DFT results

Crystal & Space group & Case & experiment & Method & Result \\
\hline
high-temperature BaSiO3 & - & - & - & r²SCAN & volume per atom 16.1 Å3/atom \\
AlB3O6 & P-31m, trigonal & - & - & r²SCAN+rVV10 & volume per atom 7.5 Å3/atom \\
CaF2 & I41/amd & - & CaF2 (fluorite, Fm-3m): formation enthalpy = -1219.6 kJ/mol (298 K) & GGA-PBE & formation energy from the elements -3.87 eV per atom \\
Fe2OsO6 & P-31m, trigonal & substrate: sapphire(0001) & - & r²SCAN+U & lattice-mismatch strain for the best simple fit to an α-Al2O3(0001) substrate 3.9 %; film strain on (0001) sapphire for the best lattice match with symmetry preserved 3.9 %; film strain on (0001) sapphire in the best-matching simple epitaxial relationship with symmetry preserved 3.9 %; minimal coincident interface area (MCIA) with sapphire(0001) within 2% strain 235 Å² \\
NaAlF4 & Cmcm & - & - & PBE0 & theoretical energy gap 9.89 eV \\
KFe2O4 & P-1, triclinic & - & - & r²SCAN+U+rVV10 & density ρ 3.75 g/cm³; ΔE vs. competing phases 64 meV per atom \\
Ca7Zr3Sb2O18 & P1, triclinic & - & - & r²SCAN & formation energy from the elements -3.09 eV per atom \\
CuF & P3121 & - & - & r²SCAN+D4 & formation energy from the elements -1.12 eV per atom \\
NdTcB2O8 & P-1, triclinic & - & - & r²SCAN+rVV10 & volume per atom 13.8 Å3/atom \\
YCuAl2 & R-3m, rhombohedral & - & - & r²SCAN & volume per atom 17.9 Å3/atom \\
RbNaCu2O4 & Pmmn, orthorhombic & - & - & r²SCAN+rVV10 & total magnetic moment per atom 0.00 μ_B/atom \\
CuNi3O4 & Pm-3m & - & - & r²SCAN & density ρ 6.96 g/cm³; ΔE vs. competing phases 46 meV per atom; crystal binding energy relative to isolated atoms 4.67 eV per atom \\
MgMnAl2O6 & R3, rhombohedral & - & - & r²SCAN+U & shear modulus of elasticity 137 GPa; modulus of elasticity 342 GPa \\
Ag3NiF6 & P21/c & - & - & r²SCAN+U & total magnetic moment per atom 0.10 μ_B/atom \\
HfTa4Si & P3m1, trigonal & - & - & r²SCAN & formation energy from the elements -0.05 eV per atom \\
Zn7Mn2O9 & P31m, trigonal & - & - & r²SCAN+U & density ρ 5.42 g/cm³; ΔE vs. competing phases 16 meV per atom \\
MgAg2In & Fm-3m & - & - & GGA-PBE & total magnetic moment per atom 0.00 μ_B/atom \\
KYCd2Te4 & P-3m1, trigonal & - & - & r²SCAN+rVV10 & density ρ 5.12 g/cm³; ΔE vs. competing phases 35 meV per atom; crystal binding energy relative to isolated atoms 3.30 eV per atom \\
TiV2Cr & F-43m, cubic & - & - & GGA-PBE & theoretical energy gap 0.00 eV \\
Cs2AgIBr2 & Cmc21, orthorhombic & - & Cs2AgIBr2 (Pnma): band gap = 3.53 eV (powder, UV-vis absorption) & HSEsol & theoretical energy gap 3.42 eV \\
Ba2BiCoO6 & I4/mmm, tetragonal & transition: Néel & - & r²SCAN+U fit to orders & Curie-Weiss temperature from energy mapping -668 K; width of the magnon spectrum from mapping the energies of magnetic orders onto a spin model 68 meV; spin-wave velocity (total-energy mapping) 42.9 km s⁻¹ \\
LiFeO2 & Immm & - & - & r²SCAN+U & energy of the lowest non-ferromagnetic order relative to the ferromagnetic state -284 meV per magnetic atom \\
Mn4OSe3 & R3m & - & - & r²SCAN & total magnetic moment per atom 1.25 μ_B/atom \\
AlAs & Pbam & - & AlAs (F-43m): band gap = 2.16 eV (approximate) & HSE & theoretical energy gap 2.30 eV \\
Ba2VMoO6 & Fm-3m, cubic & - & - & r²SCAN & bulk elastic modulus 149 GPa \\
Hf2GeSiSe2 & P4/nmm, tetragonal & - & - & r²SCAN & bulk elastic modulus 114 GPa \\
Cs2KCeI6 & I4/m, tetragonal & - & - & r²SCAN+U & volume per atom 52.0 Å3/atom \\
Hf2TaO6Br & Cmcm & - & - & HSE & theoretical energy gap 2.59 eV \\
alpha-MnAs & P63/mmc, hexagonal & transition: Curie & - & PBE force theorem, mean field & mean-field Curie temperature from the magnetic force theorem 675 K \\
Ti5P3 & P63/mcm & - & - & GGA-PBE & total magnetic moment per atom 0.00 μ_B/atom \\
Na2Ca3Sb4 & P-1, triclinic & - & - & HSE & theoretical energy gap 0.61 eV \\
CuB3S4 & P21/m & - & - & GGA-PBE & density ρ 3.12 g/cm³; ΔE vs. competing phases 158 meV per atom; crystal binding energy relative to isolated atoms 4.53 eV per atom \\